Calculated properties

According to DFT-PBEsol, KZnHgAlS$_4$ (C2) has an electron effective mass of 0.24 m_e.
According to MACE-MPA-0 (machine-learned potential), YTiPtPd (F-43m) (remark: without LO-TO splitting) has a top zone-centre optical mode of 176 cm-1.
According to DFT (r2SCAN), Ni$_2$AuGa (Cmmm) has a calculated density of 12.21 g/cm³, an average distance from each atom to its closest neighbor of 2.599 Å, a cell parameter a of 5.359 Å, a unit cell dimension b of 6.853 Å, a lattice constant c of 2.845 Å and a mean distance d$_{avg}$ of the 12 nearest atoms from the Ga site of 2.653 Å.
At the DFT (r2SCAN) level, In$_2$WO$_6$ (P$\bar{3}$1m) shows a cell volume per atom of 12 Å3/atom.
According to DFT (r2SCAN), MgCd$_3$S$_3$Se (P3m1) has a lowest zone-centre optic mode frequency (negative when imaginary) of 32.46 cm-1.
At the hybrid DFT (HSE06) level, Ni5GeGa (P4/mmm) shows a formation energy of -0.2 eV atom⁻¹.
According to PET-OMat-S (machine-learned potential), Ba₂LaRuO₆ (R3̄) (remark: not the ground state) has a lowest zone-centre optic mode frequency (negative when imaginary) of 28.04 cm-1.
At the MACE-MPA-0 (machine-learned potential) level, SrRhGa (P4/nmm) ((001) plane strained biaxially by +1.5%, remaining dimensions unchanged) shows a ΔE vs. the undeformed cell of 3.344 meV/atom and a mean in-plane stress σ$_∥$ (positive = tensile) of 1.393 GPa.
At the DFT (r2SCAN) level, TiPdGe (P$\bar{6}$2m) ((0001) in-plane biaxial strain of +2.4%) shows a cell volume per atom of 16 Å3/atom. In experiments on unstrained TiPdGe (P-62m), the volume is 15.52 Å³/atom (293 K, diffraction).
At the hybrid DFT (HSE06) level, Hg$_2$SiSe$_2$S$_2$ (P1) shows a calculated VBM–CBM gap of 1.9 eV.
According to non-SCC DFTB (tight binding), cubic Si$_3$N$_4$ ((111) in-plane biaxial strain of +2%) has a ΔE vs. the undeformed cell of 9.432 meV/atom and a mean in-plane stress σ$_∥$ (positive = tensile) of 7.908 GPa.
According to r²SCAN+D3(BJ), Li$_2$MgZnH$_6$ (R3) has a formation energy of -0.2 eV atom⁻¹.